Simulation summary

When Nb6Co2BiSb (Pm) is calculated with DFT-HSE06, the ΔHf is 0.0 eV atom⁻¹. We ran DFT-PBEsol on the (10-10) facet of Cu2 Sn1 Zr1 (#194) (11.1 Å film) and found that its electron work function is 3.7 eV. When the (0001) facet of Mn1 N3 Sr3 (#176) (13.0 Å film) is calculated with DFT-PBEsol, the electron work function is 2.6 eV. When As1 Lu1 P3 Te4 Y7 (#8) (close pair) is calculated with DFT-r2SCAN, the density of electronic states g(E) within roughly 0.4 eV on either side of the Fermi level is 0.344 states/eV per atom. We ran DFT-HSE06 on neutral antisite Sc on the Cu sublattice (Sc(Cu)) in B1 Cu2 Rh4 Sc2 (#139) (36-atom cell) and found that its density of electronic states g(E) within roughly 0.4 eV on either side of the Fermi level is 0.176 states/eV per atom. We ran r²SCAN+SOC on the (100) facet of Ca1 P1 Rh1 (#109) (8.2 Å film) (remark: doubtful: it includes the strain energy of another functional's geometry) and found that its surface energy is 1.2 J m⁻². We ran DFT-HSE06 on Ir2 O7 Sc2 (#227) (remark: doubtful: the cell isn't fully relaxed) and found that its density of electronic states g(E) within roughly 0.4 eV on either side of the Fermi level is 0.356 states/eV per atom. We ran PET-OMAD-S (machine-learned potential) on Zn3 Zr2 (#43) and found that its ΔHf is -0.3 eV atom⁻¹. When Al1 P1 Si1 (#156) is calculated with DFT-HSE06, the theoretical largest energy gap near the Fermi level is 1.766 eV and the theoretical energy gap between occupied and unoccupied states is 1.766 eV. We ran DFT-r2SCAN on C2 Hf3 S2 Sc1 (#156) and found that its mean atomic volume is 15 Å³/atom. When Ba4 Li6 N8 Nb1 Ta1 (#5) is calculated with MS0 (remark: doubtful: it includes the strain energy of another functional's geometry), the alloy formation enthalpy from the C2/c parent compounds Li3Ba2TaN4 and Li3Ba2NbN4 is -0.085 meV per atom. We ran r²SCAN+D3(BJ) on L12 ZrPt3 and found that its mean atomic volume is 16 Å³/atom. Experimentally, it has a volume of 15.88 Å³/atom (diffraction). When a neutral Zn vacancy defect (Vac(Zn)) in Ga2 Y1 Zn1 (#123) (32-atom cell, from the pure elements) is calculated with PET-MAD-S 1.6 (machine-learned potential), the formation enthalpy is 0.9 eV. When substitutional Zn on the In site (Zn(In)) (4-fold site) in indium(III) telluride (#1) (1 in 14) is calculated with r²SCAN+D3(BJ), the lattice parameter along the a axis is 4.262 Å, the b is 4.347 Å, the unit cell dimension c is 10.39 Å, the ⟨dNN⟩ (dopant site, 4-fold coordination) is 2.667 Å and the relative change in volume per atom is -0.668 %. When the (110) surface of La2ZnIn (P4/mmm) (10.6 Å film) is calculated with HSE12 (remark: doubtful: the cells may differ in a second way, such as a distortion that only some of them made, so their differences needn't come from the stated change), the electron work function is 3.0 eV. When Cu substituting for Ag in YAgAl4Ge2 (R-3m) (1 in 4) is calculated with DFT-r2SCAN, the substitutional energy is -0.8 eV. When the (010) facet of As3 Ga5 P1 Sb1 (#44) (4.0 Å film) is calculated with DFT (LDA), the IP is 4.9 eV. When the (110) surface of TaRhCuGa (F-43m) (6.5 Å film) is calculated with DFT-PBEsol, the surface energy is 2.0 J m⁻². When Zr3GaN (Cmcm) is calculated with DFT-r2SCAN, the ΔHf is -1.2 eV atom⁻¹. When K3YCl6 (R-3) is calculated with DFT-PBEsol (remark: doubtful), the electron band mass is 0.67 m_0. When the (11-20) surface of CoPdNi5 (R3m) (6.3 Å film) is calculated with vdW-DF-C09 (remark: doubtful: it includes the strain energy of another functional's geometry), the surface energy is 2.8 J m⁻². We ran PBEsol+DMFT on As4 Cu2 Fe2 Sr3 (#164) and found that its largest long-lived d-shell local moment in the paramagnetic state is 1.950 μ_B and its largest instantaneous d-shell moment m_inst is 2.422 μ_B. When Mg substituting for Ag (13-fold site) in Ag4CuIn (P4/mmm) (1 in 16) is calculated with SevenNet-l3i5 (machine-learned potential), the substitutional energy is -0.7 eV. We ran DFT-r2SCAN on substitutional Ga on the Al site (Ga(Al)) in Al1 Nb6 Pt1 (#200) (1 in 4) and found that its substitutional energy is 0.0 eV. We ran rev-vdW-DF2 on Mo2 S3 Se3 Ta1 (#8) and found that its density of electronic states g(E) within roughly 0.4 eV on either side of the Fermi level is 0.357 states/eV per atom and its alloy formation enthalpy from the Cm parent compounds TaMo2Se6 and TaMo2S6 is 2.611 meV per atom. We ran r²SCAN+SOC on the (11-20) facet of Ge4 Pd1 Pt2 (#166) (4.0 Å film) (remark: doubtful: it includes the strain energy of another functional's geometry) and found that its surface energy is 0.9 J m⁻². When a (101) thin film of Cl2 Co2 O4 Sr3 (about 8 Å thick) is calculated with DFT-PBEsol, the lattice parameter along the a axis is 3.863 Å, the b is 22.84 Å, the mean NN distance is 2.244 Å and the distance between the outermost atomic planes is 7.225 Å. When a neutral Pt vacancy defect (Vac(Pt)) (4-fold site) in Ca2 Ga4 Pt3 Rh1 (#115) (30-atom cell, from the pure elements) is calculated with DFT-PBEsol, the formation enthalpy is 2.1 eV. We ran DFT-PBEsol on Ga1 H1 O3 S1 (#2) (remark: doubtful) and found that its directionally averaged hole effective mass (harmonic mean) is 3.469 m_0. We ran DFT-r2SCAN on Al1 As1 Ca1 O1 (#186) and found that its lattice parameter along the a axis is 3.897 Å and its unit cell dimension c is 11.28 Å. We ran r²SCAN+D3(BJ) on substitutional N on the S site (N(S)) (site 2 of 5) in Hf2 S5 Ta1 Te1 (#1) (1 in 20) (remark: doubtful: the cells may differ in a second way, such as a distortion that only some of them made, so their differences needn't come from the stated change) and found that its substitutional energy is 0.3 eV. When the (11-20) facet of Ir1 Ru1 (#187) (4.1 Å film) is calculated with SevenNet-0 (machine-learned potential), the surface energy is 2.7 J m⁻².